{"compound": "W₃ReSe₈", "space_group": "P6̄m2", "system": "at 1.5 GPa", "method": "PBE+D3(BJ)", "volume [Å³ per atom]": 19.2}
{"compound": "WMoN₂", "space_group": "P3̄m1", "method": "PET-OMAD-S (machine-learned potential)", "elastic constant C44 [GPa]": 294.8, "Poisson's ratio (Hill average)": 0.257, "longitudinal speed of sound in a polycrystal [km/s]": 7.007, "transverse speed of sound in a polycrystal [km/s]": 4.007, "elastic Debye temperature [K]": 617.5}
{"compound": "GeSb₂Se₄", "system": "two-dimensional (2D) nanosheet", "method": "HSE06 hybrid DFT", "remark": "doubtful", "electron affinity [eV]": 4.77}
{"compound": "rock-salt SnSb", "space_group": "Fm3̄m", "method": "PET-OMat-S (machine-learned potential)", "longitudinal speed of sound in a polycrystal [km/s]": 3.483, "transverse speed of sound in a polycrystal [km/s]": 1.932, "elastic Debye temperature [K]": 207.4, "measured": "SnSb (rhombohedral, incommensurately modulated superlattice, R-3m): Debye temperature 208 K (calorimetric, specific heat)"}
{"compound": "MnRu₃", "space_group": "P6₃/mmc", "method": "DFT (PBEsol)", "lattice constant a [Å]": 5.294, "lattice constant c [Å]": 4.163, "density [g/cm³]": 11.77, "mean distance to the nearest neighbour [Å]": 2.560}
{"compound": "Na₃Ag₂", "space_group": "P4/mmm", "system": "+4.5% shear strain between [100] and [001]", "method": "r2SCAN+D3(BJ)", "density of states within about 0.2 eV of the Fermi level [states/eV per atom]": 0.264}
{"compound": "HfTi2NiSi4", "space_group": "Pm", "system": "+1.5% biaxial strain in the (100) plane, other dimensions held", "method": "r2SCAN meta-GGA", "mean distance to the nearest neighbour [Å]": 2.432, "shortest distance from Ti to its first shell of neighbours [Å]": 2.598, "longest distance from Ti to its first shell of neighbours [Å]": 2.773}
{"compound": "NbC", "space_group": "P6₃/mmc", "method": "AM05", "remark": "doubtful", "mean Fermi velocity [10⁵ m/s]": 4.336}
{"compound": "Cd₃GeO₄", "space_group": "Cm", "method": "rev-vdW-DF2", "volume [Å³ per atom]": 14.0}
{"compound": "Pb₂TiNbO₆", "space_group": "P4/mmm", "system": "-4.5% uniaxial strain along [110], other dimensions held", "method": "DFT (PBEsol)", "mean distance to the nearest neighbour [Å]": 2.100, "shortest distance from Pb to its first shell of neighbours [Å]": 2.686, "longest distance from Pb to its first shell of neighbours [Å]": 2.887}
{"compound": "GaVO4", "space_group": "I-4m2", "method": "PBE0", "computed band gap [eV]": 2.17}
{"compound": "Cd₅HgZn₂Se₈", "space_group": "P3m1", "system": "+2% uniaxial strain along [0001]", "method": "HSE06@PBE", "computed band gap [eV]": 0.82}
{"compound": "Ga₃AlAs₄", "space_group": "Amm2", "system": "at 6 GPa", "method": "DFT (PBE)", "longest distance from Al to its first shell of neighbours [Å]": 2.420, "change in volume [%]": -7.516}
{"compound": "Cs₂CuAsBr₆", "space_group": "P4/mmm", "system": "at 6 GPa", "method": "PET-OMat-S (machine-learned potential)", "volume [Å³ per atom]": 27.3}
{"compound": "CoIn₃", "space_group": "P4₂/mnm", "system": "+1.5% biaxial strain in the (001) plane", "method": "PET-OMAD-S (machine-learned potential)", "volume [Å³ per atom]": 20.3, "measured": "unstrained CoIn3 (P42/mnm): volume 20.70 Å³/atom (diffraction)"}
{"compound": "Al₅InGa₂Sb₂As₆", "space_group": "Pm", "system": "+1% uniaxial strain along [010]", "method": "DFT (PBEsol)", "hole mass (harmonic mean over directions) [m_e]": 0.297, "energy relative to the unstrained cell [meV/atom]": 0.673, "uniaxial stress, positive in tension [GPa]": 0.906}
{"compound": "MnMo₂CoGe₂", "space_group": "P3m1", "method": "vdW-DF-cx", "net moment [μB per atom]": 0.50}
{"compound": "Ge₅Si₉", "space_group": "R3m", "method": "GFN1-xTB (tight binding)", "computed smallest direct gap [eV]": 0.703}
{"compound": "rock-salt YN", "space_group": "Fm-3m", "method": "DFT (PBEsol)", "volume [Å³ per atom]": 14.2, "measured": "volume 14.50 Å³/atom (diffraction)"}
{"compound": "ZrS₂", "space_group": "Fm3̄m", "method": "DFT-LDA", "mean Fermi velocity [10⁵ m/s]": 3.429}
{"compound": "WTiSi₂", "space_group": "P6̄m2", "method": "MACE-MPA-0 (machine-learned potential)", "shear modulus (Hill average) [GPa]": 38.23, "Young's modulus (Hill average) [GPa]": 104.9, "elastic constant C11 [GPa]": 142.8, "elastic constant C12 [GPa]": 112.3, "elastic constant C13 [GPa]": 147.3, "elastic constant C33 [GPa]": 251.6}
{"compound": "Ta₂O₅", "space_group": "Pmmn", "system": "-0.5% biaxial strain in the (010) plane", "method": "DFT (PBE)", "hole mass (harmonic mean over directions) [m_e]": 2.232, "energy relative to the unstrained cell [meV/atom]": 0.794, "mean in-plane stress, positive in tension [GPa]": -1.655}
{"compound": "LaBiGa₂O₆", "space_group": "P4/mmm", "system": "at 9 GPa", "method": "DFT (PBE)", "change in volume [%]": -4.582}
{"compound": "rutile MgF2", "space_group": "P42/mnm", "system": "-3.6% biaxial strain in the (001) plane", "method": "PBE+D3", "lowest optical phonon at the zone centre (negative if imaginary) [cm⁻¹]": -57.39}
{"compound": "hexagonal close-packed Os", "system": "+2% uniaxial strain along [11-20], other dimensions held", "method": "DFT (PBEsol)", "computed band gap [eV]": 0.00, "measured": "unstrained Os (P63/mmc): band gap 0 eV (a metal, no gap)"}
{"compound": "AgCuIn", "space_group": "Imma", "method": "PW91", "volume [Å³ per atom]": 17.9}
{"compound": "layered perovskite Sr2MoO4", "space_group": "I4/mmm", "method": "DFT (PBEsol)", "volume [Å³ per atom]": 13.7}
{"compound": "CuCd", "space_group": "Fd3̄m", "method": "PBE+SOC", "density of states within about 0.2 eV of the Fermi level [states/eV per atom]": 0.260, "mean Fermi velocity [10⁵ m/s]": 13.55}
{"compound": "Mo₂Cr₂CN₃", "space_group": "P3m1", "system": "+0.5% biaxial strain in the (10-10) plane", "method": "PET-OMat-S (machine-learned potential)", "volume [Å³ per atom]": 9.3}
{"compound": "H2CdO2", "space_group": "P-3m1", "system": "-2.4% biaxial strain in the (0001) plane", "method": "GW (G0W0 from PBE)", "computed smallest direct gap [eV]": 3.860}
{"compound": "SrSc₂ZrO₆", "space_group": "R32", "method": "revPBE", "mean electron mass [electron masses]": 0.73}
{"compound": "FeSn2", "space_group": "P4/mmm", "method": "DFT (PBE)", "energy of formation [eV per atom]": 0.12}